DFT results

Formula  Symmetry  System  measured  Method  Remark  Result
ordered Ga₀.₅Al₀.₅BSb₂  Pmm2  +2% isotropic strain within the (001) plane  -  PBE0+SOC  -  calculated minimum direct band gap 0.947 eV; elastic strain energy 7.796 meV atom⁻¹; average of the two in-plane principal stresses (tension taken as positive) 2.625 GPa
ordered Cs₀.₅K₀.₅Se₃At  R3  -  -  PBE0  -  calculated minimum direct band gap 2.886 eV
Sn₂PbSiO₈  C2/m  using the Sn₂GeSiO₈ cell parameters  -  HSE06  -  calculated minimum direct band gap 3.192 eV
CaMgTe₂  R3̄m  -3.6% isotropic strain within the (0001) plane  -  r2SCAN  -  calculated minimum direct band gap 2.755 eV
LaInO3  P21/m  -  -  HSE12s  -  calculated minimum direct band gap 4.421 eV
VO₄  C2/c  -  -  DSH  -  calculated minimum direct band gap 3.037 eV
RbIO₃  Pmn2₁  -  RbIO3 (R3m): band gap = 4.0 eV (powder)  PBEsol  -  calculated minimum direct band gap 2.322 eV
LiYS₂  I4₁/amd  +0.8% isotropic strain within the (001) plane  -  PBEsol  -  calculated minimum direct band gap 1.796 eV
CdPbGeO₄  Pmc2₁  -0.8% isotropic strain within the (100) plane  -  HSEsol+SOC  doubtful  calculated minimum direct band gap 0.405 eV
YBr2Cl  P1  -  -  rVV10  -  calculated minimum direct band gap 3.874 eV
RbLaTl₂Br₆  R3  -  -  HSEsol  -  calculated minimum direct band gap 4.849 eV
CsScSTe  R3m  -  -  rSCAN  -  calculated minimum direct band gap 1.685 eV
Sr₂ZnO₃  Immm  -  -  M06-HF  -  calculated minimum direct band gap 8.715 eV
ordered CdS₀.₂Te₀.₈  R3m  +0.8% uniaxial strain parallel to [11̄00]  -  MN12-SX  -  calculated minimum direct band gap 1.024 eV
AlB₃SbAs₃  Pm  -  -  B1WC  -  calculated minimum direct band gap 1.323 eV
LiNbO₃  P4mm  -  LiNbO3 (R3c): smallest direct gap = 3.9 eV (single crystal, 298 K, direct transition)  r2SCAN  -  calculated minimum direct band gap 3.113 eV